Q: What does r2SCAN-L give for Sr2CaLaIr (P4/mmm)?
A: The volume is 40.4 Å^3/atom.

Q: What does SCAN give for AuCu (P-6m2)?
A: The volume is 14.5 Å^3/atom.
Experiment gives AuCu (P4/mmm) a volume of 14.39 Å³/atom (diffraction).

Task: estimate the PBEsol result for TiV2Si2 (P4/mbm).
Answer: volume 13.4 Å^3/atom

Q: What does r²SCAN give for B-vanadium(V) oxide (+4.5% biaxial strain in the (010) plane)?
A: The volume is 10.8 Å^3/atom.
Experimentally, unstrained V2O5 (Pmmn) has a volume of 12.80 Å³/atom (292 K, diffraction).